Simulation summary

At the r2SCAN level, K2LiMnH6 (P-3m1) (remark: the magnetic order is undecided) shows a net magnetic moment μ of 0.20 Bohr magnetons per atom.
According to G0W0 from r²SCAN, InOF (Fddd) has a lowest direct E_g^QP (G0W0 from r2SCAN) of 3.73 eV and a direct QP gap minus fundamental QP gap (G_0W_0 from r2SCAN) of 0.00 eV.
At the r2SCAN level, MnPt4 (Cmmm) shows a theoretical VBM–CBM gap of 0.00 eV.
According to r²SCAN+U, Fe6Ti4O15 (P-1) (remark: the magnetic order is undecided) has a maximum on-site magnetic moment of 3.92 μB, a J_s of 0.71 T and an E(lowest non-FM order) − E(FM) of -50 meV per magnetic atom.
According to r2SCAN, the (130) surface of BiSc6Te4 (Cmcm) has a surface energy σ of 0.46 J m⁻².
According to r²SCAN+U fit to orders, BaCoO2 (P3_121) (transition: Néel) has a mean-field Néel temperature T_N from energy mapping of 281 K, a Weiss temperature θ from a fit to spin-configuration energies of -302 K, a magnon bandwidth from energy mapping of 48 meV and a magnon velocity from energy mapping of 16.3 km s⁻¹.
According to r²SCAN+rVV10, niobium tetratelluride (P4/mcc) has a calculated density of 6.80 g/cm3, an E_compound − E_competing phases of 18 meV atom⁻¹, a cohesive energy of 3.72 eV per atom and a DOS at E_F of 0.29 per eV per atom.
At the r2SCAN level, TiNb2C3 (C2/c) shows a B_0 of 297 GPa.
At the r2SCAN level, Sr2NdSmMn4O12 (Cm) (remark: 4f moments left out) shows a maximum on-site magnetic moment of 2.97 μB, a J_s of 0.73 T, a Fermi-level spin polarization magnitude of 100 % and an E(lowest non-FM order) − E(FM) of 19 meV per magnetic atom.
At the r2SCAN level, the (110) surface of Ba5Ru2O9(O2) (C2/c) (remark: perhaps lowered by a distortion) shows a surface energy σ of 0.82 J m⁻².
At the r2SCAN level, Sr2Zn3As2O2 (I4/mmm) shows a net magnetic moment μ of 0.00 Bohr magnetons per atom.
According to r2SCAN, CeNi5 (P6/mmm) has a volume of 13.4 Å³ per atom. As measured, it has a volume of 13.62 Å³/atom (diffraction).
At the G0W0 from r²SCAN level, CaBeO2 (I-42d) shows a theoretical E_g,dir − E_g (G0W0, no excitonic effects) of 0.00 eV.
At the HSE06 level, K2NaYF6 (Fm-3m) shows a theoretical VBM–CBM gap of 8.58 eV.
At the r²SCAN+U level, trititanium pentoxide (C2/m) shows a formation energy from the elements of -3.19 eV per atom. Measurements on it find a formation enthalpy of -2500 kJ/mol (298 K).
According to r2SCAN, MgAs2 (Pna2_1) has a theoretical VBM–CBM gap of 1.37 eV.
At the r2SCAN level, La4Ir6O19 (I23) shows a volume of 12.8 Å³ per atom.
According to HSE06, SrHI (P4/nmm) has a theoretical direct band gap of 4.19 eV.
At the PBEsol+DMFT at 600 K, paramagnetic level, bismuth ruthenate pyrochlore shows a DMFT quasiparticle mass enhancement m*/m_b of 2.25, a Sommerfeld constant per formula unit calculated within DMFT of 20.5 mJ/(mol K²), a max. local √⟨m_z²⟩ (DMFT) of 1.79 μB, a maximum persistent local magnetic moment along one axis in the paramagnetic state (DMFT) of 1.00 μB and a DMFT spectral gap in the paramagnetic state of 0.0 eV.
At the r2SCAN level, the (11-23) surface of Lu2FeAl3 (R-3m) shows a surface energy σ of 1.52 J m⁻².
According to r2SCAN, LaRu5 (P6/mmm) has a calculated density of 10.18 g/cm3, a cohesive energy of 5.73 eV per atom and a DOS at E_F of 0.961 per eV per atom.
According to the RPA on formation and cohesion (on r²SCAN's orbitals), CuPN2 (I-42d) has a RPA formation energy of -0.21 eV per atom and an atomisation energy per atom within the random phase approximation (RPA) of 4.24 eV per atom.
At the r²SCAN+rVV10 level, LiIO4·3H2O (P63mc) shows a volume of 9.6 Å³ per atom.
According to r2SCAN, the (110) surface of rutile SnO2 (P42/mnm) has a surface energy σ of 1.35 J m⁻².